Calculated properties

Q: What does r2SCAN+D3(BJ) give for HfSSe (P-3m1)?
A: The G$_{VRH}$ is 26.05 GPa, the Young's modulus E in the Hill approximation is 63.41 GPa, the C11 is 141.0 GPa, the C12 is 27.19 GPa and the C13 is 8.34 GPa.

Q: What does HSE06 give for BiMnO$_{3}$ (C2/m)?
A: The maximum atom-resolved spin moment is 3.105 μ_B.
As measured, BiMnO3 (monoclinic perovskite, C2) has an ordered moment of 3.2 μB (for Mn, 20 K, neutron powder diffraction).

Task: estimate the PBE+D3(BJ) result for AgGaS$_{2}$ (P$\bar{6}$m2).
Answer: volume per atom 22.8 Å^3/atom
Measurements on AgGaS2 (I-42d) find a volume of 21.15 Å³/atom (diffraction).

Task: estimate the PBE result for Sc4Se3S (Pm-3m) (remark: doubtful).
Answer: density of states within about 0.2 eV of the Fermi energy 0.564 states/eV per atom

Q: What does PBE give for Sn$_{2}$PbSi (Pmm2) (under biaxial strain of -0.75% in the (001) plane)?
A: The maximum first-shell Si–neighbour separation r$_{max}$ is 2.745 Å and the ε$_{zz}$ (z normal to the (001) plane) is 0.749 %.

Task: estimate the optB88-vdW result for W$_{2}$SSe$_{3}$ (Pmn2$_{1}$).
Answer: volume per atom 20.8 Å^3/atom

Q: What does PBE give for KAg$_{2}$TaS$_{4}$ (I$\bar{4}$2m)?
A: The G$_{VRH}$ is 6.90 GPa, the Young's modulus E in the Hill approximation is 19.32 GPa, the C11 is 53.37 GPa, the C12 is 40.42 GPa and the C13 is 30.30 GPa.

Q: What does PET-MAD-S 1.6+D3(BJ) (machine-learned potential) give for rock-salt MgTe (initial structure: P3121)?
A: The bulk modulus K is 47 GPa.

Task: estimate the r2SCAN result for Bi$_{2}$RuAlO$_{6}$ (R$\bar{3}$).
Answer: volume per atom 11.7 Å^3/atom

Q: What does GFN1-xTB (tight binding) give for GeSi$_{7}$C$_{8}$ (P3m1) (under uniaxial strain of +1.5% in the [0001] direction, other dimensions fixed)?
A: The directional harmonic mean hole mass ⟨1/m$_{h}$*⟩⁻¹ is 0.967 m_e, the total energy per atom referenced to zero strain is 3.408 meV atom⁻¹ and the uniaxial stress (tension positive) is 6.354 GPa.

Task: estimate the revPBE result for LaSb5O12 (R-3m) (remark: doubtful).
Answer: directional harmonic mean hole mass ⟨1/m$_{h}$*⟩⁻¹ 2.669 m_e

Q: What does PBE give for AuCoSn$_{8}$ (C222) (remark: doubtful)?
A: The density of states within about 0.2 eV of the Fermi energy is 0.428 states/eV per atom.

Task: estimate the HSE06@PBE result for Ga$_{2}$TeSe (P$\bar{3}$m1) (under biaxial strain of -1% in the (0001) plane).
Answer: calculated band gap 1.07 eV
Measurements on GaTe0.5Se0.5 (alloy, monoclinic, C2/m) find a band gap of 1.8 eV (nanostructure, photoluminescence).

Task: estimate the PBEsol result for CrNbO$_{4}$ (Cmcm) (lattice fixed to that of CrVO$_{4}$).
Answer: maximum atom-resolved spin moment 2.712 μ_B

Task: estimate the r2SCAN result for In$_{7}$AlN$_{8}$ (Pm) (under biaxial strain of +1% in the (001) plane).
Answer: total energy per atom referenced to zero strain 2.263 meV atom⁻¹ and average in-plane stress (tensile positive) 2.639 GPa

Q: What does PW91 give for wurtzite CdSe?
A: The frequency of the lowest Γ-point optical mode (negative values denote imaginary frequencies) is 33.33 cm^-1.